Computed values

ordered As2S1.5Se1.5 (space group Cm), sheet, 2 layers thick by LDA -> ionization potential 5.50 eV
D022-TiGa3(100) (space group I4/mmm), film thickness 5.6 Å by PBE -> computed band gap 0.00 eV [measured: bulk TiGa3 (tetragonal, I4/mmm): band gap = 0 eV (a metal, no gap)]
Nb3Al8 (space group C2/m) by PBE -> lowest optical phonon frequency at Γ (imaginary shown as negative) 121.6 cm^-1
Li4S3O (space group P3m1) by PBE -> density ρ 1.993 g/cm^3, mean nearest-neighbor separation 2.209 Å, lattice constant a 3.853 Å, unit-cell parameter c 9.070 Å, average distance from O to the nearest atom 1.751 Å, average distance from S to the nearest atom 2.026 Å
Te (space group Pm-3m) by PET-OMAD-S (machine-learned potential) -> cell volume per atom 31.1 Å^3/atom [measured: Te (P3221): volume = 33.77 Å³/atom (diffraction)]
Li2Be2GeS (space group P4mm), neutral Be on the Ge site, 24-atom simulation cell by LDA -> total spin magnetic moment of the cell 0.000 μB, maximum site-projected spin moment 0.000 μB
defect chalcopyrite ZnIn2Se4, neutral In vacancy (site 1 of 2), supercell size: 35 atoms, reference: pure elements by SevenNet-0 (machine-learned potential) (remark: doubtful) -> ΔEf 3.28 eV
Li2CuMoWO8 (space group P1), neutral Cu on the Li site (site 2 of 2), supercell size: 26 atoms, reference: pure elements by PBEsol (remark: doubtful: it includes the strain energy of another functional's geometry) -> ΔEf 3.18 eV